According to r²SCAN+U, pyrophanite (manganese metatitanate) (space group R-3, rhombohedral) has an energy of formation of -2.84 eV per atom. Experimentally, it has a formation enthalpy of -1354 kJ/mol (298 K).
At the r²SCAN0 level, Y3Ga5O12 (space group Ia-3d) shows an isotropic shear modulus of 97.0 GPa, an isotropic Young's modulus of 248 GPa, an isotropic Poisson's ratio of 0.279, an elastic constant C11 of 310 GPa, an elastic constant C12 of 126 GPa and an elastic constant C13 of 126 GPa. As measured, Y3Ga5O12 (Ia-3d) has a shear modulus of 92 GPa (garnet, single crystal, average from measured elastic constants, Brillouin scattering), a Young's modulus of 235 GPa (garnet, single crystal, average from measured elastic constants, Brillouin scattering), a Poisson's ratio of 0.28 (garnet, single crystal, average from measured elastic constants, Brillouin scattering), a C11 of 290.3 GPa (garnet, single crystal, 300 K) and a C12 of 117.3 GPa (ultrasonic velocities).
According to r²SCAN, rock-salt magnesium monosulfide (at the r2SCAN+D4 geometry) has an electronic permittivity of 4.90. When it is measured, the electronic permittivity is 5.1 (rock salt).
At the PBE+D3 level, manganese(II) metasilicate clinopyroxene (remark: D3 may have made this false) shows an energy of formation of -2.27 eV per atom. Experimentally, MnSiO3 (rhodonite, P-1) has a formation enthalpy of -1319 kJ/mol (298.15 K).
At the revPBE+D3 level, Ca5(BO3)3F (space group Cm) shows a lattice constant a of 8.147 Å, a lattice constant b of 16.115 Å, a lattice constant c of 3.536 Å and a cell angle β of 100.67 degrees. Experiment gives it a = 8.129, b = 16.051, c = 3.539 Å (diffraction structure determination, on the paper's own axes).
At the rev-vdW-DF2 level, geikielite (MgTiO3) (space group R-3) shows a lattice constant a of 5.072 Å and a lattice constant c of 13.929 Å. In experiments on it, a = 5.086 Å (geikielite).
According to optB88-vdW, gamma'-molybdenum monocarbide (space group P6_3/mmc, hexagonal) has a lattice constant a of 3.023 Å and a lattice constant c of 10.694 Å. Experiment gives it a = 2.932, c = 10.97 Å (γ′, hexagonal, x-ray diffraction).
According to HSE06, corrected for spin-orbit coupling, chalcopyrite silver indium ditelluride has a theoretical least direct gap of 0.75 eV. As measured, it has a smallest direct gap of 1.12 eV (300 K, absorption).